HSE06 gives Ge1 Lu2 O5 [C2/c] a κ_L along the highest-κ_L direction (BTE, HSE06, 300 K) of 3.70 W/m-K.

r2SCAN predicts that Bi1 C1 Hf2 [R3̄m] has a bulk elastic modulus of 131 GPa.

r2SCAN+rVV10 predicts that the (101̄4) facet of In1 Mg1 Sb1 Te1 [R3m] has an E_surf of 0.65 J/m2.

r2SCAN+rVV10 gives Hf1 Lu2 S5 [C2/m] (temperature: 300) a max. principal κ_L (300 K, BTE, r2SCAN) of 9.01 W/m-K, a direction-averaged phonon thermal conductivity of the isotopically pure crystal at 300 K from the Boltzmann transport equation with r2SCAN of 5.98 W/m-K, a four-phonon (4ph) share of scattering among the phonons responsible for heat transport at 300 K from the Peierls–Boltzmann equation in r2SCAN of 8.0 %, a phonon mean free path at 50% cumulative lattice thermal conductivity at 300 K (BTE, r2SCAN) of 71.2 nm, a lattice thermal conductivity κ_a at 300 K from r2SCAN BTE calculations of 2.68 W/m-K and a r2SCAN lattice thermal conductivity κ_L in the b direction at 300 K from the phonon Boltzmann equation of 9.01 W/m-K.

r2SCAN+rVV10 predicts that O4 Se1 Si1 [C2/m] has an E_form of -1.82 eV atom⁻¹.

r2SCAN predicts that Al1 Pd1 Si1 [F4̄3m] has a mean atomic volume of 16.1 Å^3/atom.

r2SCAN predicts that Ge1 O6 Pb1 Ti2 [R3] has a calculated lowest direct bandgap of 2.02 eV.

r2SCAN+rVV10 predicts that spinel AgIn₅S₈ has a calculated band gap of 0.47 eV. In the lab, AgIn5S8 (alloy, Fd-3m) shows a band gap of 1.9 eV (20 K, optical absorption edge).

HSEsol predicts that cubic BZO has a calculated band gap of 4.69 eV. In experiments on it, the band gap is 5.3 eV (cubic perovskite).

PBEsol gives Be2 Ga2 O5 [Ima2] a net spin moment of 0.00 μB/atom.

HSE06 gives Cu1 F7 Ga2 [C2/c] a calculated lowest direct bandgap of 2.83 eV and a calculated band gap in the presence of spin-orbit coupling of 2.80 eV.

HSE06 predicts that CdGeAs2 [Pna21] has a calculated band gap of 0.66 eV. As measured, CdGeAs2 (I-42d) has a band gap of 0.57 eV.

r2SCAN predicts that B1 Ba3 N3 [Pmma] has a mean atomic volume of 21.1 Å^3/atom.

r2SCAN predicts that the (10-1) surface of MgTi2N3 [C2/m] has an E_surf of 1.31 J/m2.

r2SCAN predicts that cubic perovskite BaNbO₃ [Pm3̄m] has a lowest principal plasma energy of 4.67 eV, a median-to-maximum ratio of the plasma frequencies along the three principal axes of 1, a solar absorptance α_s (flat surface) of 38 %, a visible light transmission (VLT) at 10 nm film thickness of 97 %, a quasi-static Q_LSPR (−ε_1/ε_2) at 633 nm of 3.26 and a reflectance at 633 nm of 74 %.

r2SCAN predicts that B2 Ca1 Ge2 O12 Zr2 [R3̄] has a mean atomic volume of 10.9 Å^3/atom.

r2SCAN gives Ba1 O6 Re2 [Pbam] a mean atomic volume of 13.4 Å^3/atom.

r2SCAN gives rubidium niobate [R3m] a calculated band gap of 3.05 eV.

r2SCAN, quasi-harmonic to first order gives Ba1 Mg2 O7 Si2 [C2/c] an α_c (300 K, r²SCAN) of 6.6 ×10⁻⁶ K⁻¹.

r2SCAN gives Li1 O4 Pb1 Tl1 [Imma] a mean atomic volume of 14.3 Å^3/atom.

r2SCAN gives O7 Te2 Tl2 [P1] a ρ_calc of 7.98 g/cm3, a decomposition energy (negative if stable) of 78 meV per atom and an E_coh per atom of 3.53 eV atom⁻¹.

HSE06 gives potassium indium tungstate [P3̄m1] a calculated lowest direct bandgap of 6.33 eV.

r2SCAN predicts that SmPd5Ag4 [P-4m2] has a ħω_p (r²SCAN) of 3.71 eV, a r2SCAN resistivity of a square wire of width 8 nm at 300 K of 26.9 micro-ohm cm, an electrical resistivity due to phonon scattering at 77 K, calculated with Ziman's formula and the r2SCAN functional of 1.47 micro-ohm cm, an electron transport lifetime τ_tr at 300 K (Drude model, r2SCAN) of 44.7 fs, a r2SCAN phonon-limited TCR at 300 K of 0.350 % per K and a resistivity anisotropy ρ_max/ρ_min (r2SCAN) of 1.70.

r2SCAN gives Ga5 Ru6 Ti1 [Cmmm] a ρ_calc of 10.20 g/cm3, a decomposition energy (negative if stable) of -4 meV per atom, an E_coh per atom of 5.19 eV atom⁻¹ and a total density of states (TDOS) at E_F of 0.78 per eV per atom.

Meep, on PBEsol gives Hg3 In6 P5 S4 [I4̄m2] (gap: HSE06) a best focus (BF) difference between two pitches on the photomask of 9.0 nm and a contrast of the reticle's dense line/space pattern of 94.0 %.

PBEsol with the coupling to phonons predicts that As3 La4 [I4̄3d] has a Sommerfeld constant γ of 31.61 mJ/(mol K²).

r2SCAN+rVV10, for the best-conducting or the mean polarisation gives La3Mg2P2S2 [R-3m] a lowest plasmon energy for the most conductive or the average polarisation of 1.89 eV.

r2SCAN+rVV10 gives Ba1 La1 O6 Sn2 [R32] an E_form of -2.53 eV atom⁻¹.

r2SCAN+rVV10 gives Ba2 Bi1 Sb2 [Immm] a bulk elastic modulus of 40 GPa.

r2SCAN gives Hf2 In1 N1 O4 [Cmcm] a net spin moment of 0.00 μB/atom.

r2SCAN predicts that MgZr4N6 [C2/m] has a mean atomic volume of 12.9 Å^3/atom.

r2SCAN+rVV10 predicts that the (101) surface of HgAl2Te4 [Pc] has an E_surf of 0.47 J/m2.